## trigonal CaPbWO6 (space group No. 149)
r2SCAN+rVV10 results
me*: 0.52 mₑ

## Y3Ru2In (space group P4/mmm), +1% biaxial strain in the (110) plane
WC results
electronic DOS in a window of about ±0.2 eV centered on the Fermi energy: 0.552 states/eV per atom

## orthorhombic BAl3P3Sb (space group No. 25)
LDA results
lowest zone-centre optic mode frequency (negative when imaginary): 61.34 cm^-1

## monoclinic Sr2HfPtO6 (space group No. 12)
optB88-vdW results
remark: doubtful: it includes the strain energy of another functional's geometry
ΔHf: -2.80 eV atom⁻¹

## trigonal tantalum dioxide (space group No. 164)
rev-vdW-DF2 results
atomic volume: 12.6 Å³ per atom
measured: TaO2 (I41/a): volume = 11.31 Å³/atom (diffraction)

## trigonal ZnHgSeTe (space group No. 156), under biaxial strain of +3% in the (001) plane, other dimensions fixed
PBEsol results
theoretical bandgap: 0.00 eV

## tetragonal bismuth antimonate (space group No. 88)
HSE06 results
ΔHf: -1.22 eV atom⁻¹

## triclinic NaMgBO3 (space group No. 2)
PBEsol results
atomic volume: 10.6 Å³ per atom
measured: NaMgBO3 (C2/c): volume = 10.02 Å³/atom (295 K, diffraction)